First-principles data

## RbC8 (rubidium graphite) (P6/mmm, No. 191)
PET-OMat-S (machine-learned potential) results
formation energy: -0.2 eV per atom
measured: RbC8 (Fddd): formation enthalpy -11.6 kcal/mol (298 K)

## rutile TiO2 (P42/mnm)
MACE-MPA-0 (machine-learned potential) results
volume: 11 Å³ per atom
measured: volume 10.39 Å³/atom (300 K, diffraction)

## Ag9Ga2Sn (P-3, No. 147), neutral Sn self-interstitial (Sn_i), 36-site supercell
DFT (PBEsol) results
remark: doubtful: the cell, or its vacuum, may be too small for this result
density of states within about 0.4 eV of the Fermi level: 0.289 states/eV per atom

## (110)-oriented Pb2SSe surface (P4/mmm, No. 123), 12.0 Å thick film
MS2 results
ionization energy: 4.5 eV

## WMo3N4 (Cm, No. 8), vanadium substituting for W (site 1 of 2), 1 out of 4
DFT (PBEsol) results
substitution energy: -1.6 eV

## GaAl4P3As2 (R3m, No. 160)
WC results
calculated smallest direct gap: 1.744 eV

## Sn2SiGeO8 (Pmmm)
HSEsol results
calculated band gap: 2.8 eV

## (100)-oriented Li2PbGeS4 surface (I-42m, No. 121), 9.7 Å thick film
DFT (PBEsol) results
ionization energy: 6.2 eV

## HfZr5N6 (P2/m, No. 10), neutral missing N atom (VN) (site 4 of 4), 24 atoms per supercell, pure elements as reference
DFT (PBEsol) results
formation energy: 3.4 eV

## rhombohedral lithium metaniobate (R3c, No. 161)
DFT (PBE) results
calculated smallest direct gap: 3.565 eV
measured: smallest direct gap 4.3 eV (single crystal, 298 K, direct transition)

## alpha-trisilicon tetranitride, neutral missing N atom (VN) (site 2 of 4), in the nitrogen-rich limit, using a cell of 28 atoms
PET-OMat-S (machine-learned potential) results
formation energy: 4.9 eV

## Ca3MgO4 (Pm-3m, No. 221)
rigid-ion Morse (force field) results
remark: doubtful: the cell and its end members may not have kept one structure
energy of mixing from CaO and MgO in the Fm-3m structure: 96.83 meV/atom

## Pt2Cd3Ga (Pn-3m, No. 224)
PET-OMAD-S (machine-learned potential) results
bulk modulus: 100 GPa

## (100)-oriented Ge2Si5C surface (I-4, No. 82), 7.9 Å thick film
SCAN results
work function: 4.8 eV

## Sn2SSe3 (Pc, No. 7), sheet, 2 monolayers
r2SCAN+D3(BJ) results
remark: doubtful
electron effective mass: 0.33 electron masses

## Fe2Ni3 (Immm)
DFT (PBE) results
lattice constant a: 2.512 Å
lattice constant b: 3.533 Å
lattice constant c: 12.65 Å
density: 8.512 g/cm³
mean distance to the nearest neighbour: 2.495 Å
mean distance from Ni to its 12 nearest neighbours: 2.512 Å

## LaYTaNbO8 (P2, No. 3)
DFT (PBE) results
hole mass (harmonic mean over directions): 2.232 m_e
energy of mixing from LaYTa2O8 and LaYNb2O8 in the P2 structure: 1.201 meV/atom

## GaAlPAs (P3m1), neutral As interstitial, 36-atom cell
DFT (PBEsol) results
remark: doubtful
net spin moment of the cell: 0.157 μB
largest spin moment on one atom: 0.029 μB

## TiMo (Cmmm), neutral Ti vacancy, 32-atom cell
r2SCAN+D3(BJ)-ATM results
density of states within about 0.4 eV of the Fermi level: 1.029 states/eV per atom

## (001)-oriented alpha-PbO2-type germanium(IV) oxide surface, 4.8 Å thick film
DFT (PBE) results
ionization energy: 7.7 eV

## 2H-molybdenum(IV) telluride (P63/mmc, No. 194), +1% biaxial strain in the (0001) plane
HSE06@PBE results
calculated widest gap near the Fermi level: 1.040 eV
calculated gap between filled and empty levels: 1.040 eV
measured: MoTe2 (P63/mmc): band gap 1.04 eV (unstrained, layered flake in photodetector)

## Y5In3O12 (P1, No. 1)
r2SCAN meta-GGA results
electron effective mass: 0.42 electron masses

## Al3InC2O2 (P3m1)
DFT (PBE) results
density of states within about 0.4 eV of the Fermi level: 0.099 states/eV per atom

## InN (F-43m)
AM05 results
volume: 16 Å³ per atom
measured: InN (P63mc): volume 15.39 Å³/atom (diffraction)

## LiHgP (R3m, No. 160), Se substituting for P (SeP), biaxial ε_∥ = +3% on (111), 12.5% Se
PBE+D3(BJ) results
calculated gap between filled and empty levels: 0.000 eV

## (001)-oriented B1 baria surface, 8.2 Å thick film
r2SCAN meta-GGA results
calculated band gap: 2.4 eV
measured: bulk BaO (rocksalt, Fm-3m): band gap 4.0 eV

## BaSrZrTiO6 (F-43m, No. 216)
DFT-LDA results
electron effective mass: 0.57 electron masses

## Ru (elemental ruthenium) (Fm-3m, No. 225), (110) face, 6.7 Å thick film
DFT (PBE) results
density of states within about 0.2 eV of the Fermi level: 1.159 states/eV per atom

## (10-10)-oriented AuAg surface (R-3m, No. 166), 5.1 Å thick film
DFT (PBE) results
surface energy: 0.8 J/m²

## ScGaAl2O6 (R3), neutral Ga-on-Al antisite (site 1 of 2), 40-atom cell, from the pure elements
DFT (PBE) results
formation energy: 3.1 eV

## Mn3Ni6InGa2 (P-3m1, No. 164)
DFT (PBE) results
density of states within about 0.4 eV of the Fermi level: 0.686 states/eV per atom
spin polarisation near the Fermi level: -28.22 %
largest spin moment on one atom: 3.360 μB

## (110)-oriented InPb4Te5 surface (I4/mmm, No. 139), 6.4 Å thick film
DFT (PBEsol) results
mean distance to the nearest neighbour: 2.994 Å
distance between the film's outermost nuclei: 3.432 Å
shortest distance between two atoms: 2.963 Å